Simulation summary

Compound & Space group & Case & Theory & Remark & Highest Γ-point phonon frequency [cm^-1] & observed \\
\hline
Fe1 O3 Sb1 & Pm & - & PBEsol & not the ground state; without LO-TO splitting & 631 & - \\
Be2 Mg1 S2 Se1 & Cc & uniaxial strain ∥ [001]: +2.4%, transverse dimensions constant & r2SCAN & without LO-TO splitting & 542 & - \\
Al2 Br1 Cl1 Se2 & Cm & - & PBEsol+D3(BJ)-ATM & without LO-TO splitting & 529 & - \\
As1 Ga3 P2 & I-4m2 & (001) biaxial strain, ε = -1% & GFN1-xTB (tight binding) & without LO-TO splitting & 333 & - \\
Pb1 Te1 & P63/mmc & - & PET-OMat-S (machine-learned potential) & without LO-TO splitting & 100 & Pb1 Te1 (Fm-3m): highest zone-centre phonon 31.7 cm⁻¹ (a transverse optical mode, at 300 K) \\
Ge1 Si1 Ta2 Ti2 & P4mm & [110], [001] shear strain component = +2.25% & PBEsol & without LO-TO splitting & 419 & - \\
Cs6 O1 Se2 & P-3m1 & keeping the Cs6OPo2 lattice & r2SCAN & without LO-TO splitting & 211 & - \\
Al1 B3 P2 Sb2 & P3m1 & - & HISS & without LO-TO splitting & 737 & - \\
Pt1 Ta4 & Fmmm & - & PET-OMAD-S (machine-learned potential) & without LO-TO splitting & 171 & - \\
ordered V5In0.5Ga0.5 & C2/m & (100) biaxial strain, ε = +1% & PET-OMAD-S (machine-learned potential) & without LO-TO splitting & 322 & - \\
F & P21/c & - & optB88-vdW & without LO-TO splitting & 889 & - \\
Hg3 Se1 Te3 Zn1 & Pmm2 & - & rev-vdW-DF2 & without LO-TO splitting & 162 & - \\
I6 Li2 Zr1 & R-3 & - & r²SCAN+D3(BJ) & without LO-TO splitting & 254 & - \\
L12 HfIr3 & - & [001], [110] shear strain component = +1.5% & HSE06 & without LO-TO splitting & 181 & - \\
Cd1 I6 Sn2 & C2/m & -1% uniaxial strain parallel to [100] & r²SCAN+rVV10 & without LO-TO splitting & 140 & - \\
H4 Rb2 Zn1 & I4/mmm & - & PBEsol & without LO-TO splitting & 1097 & - \\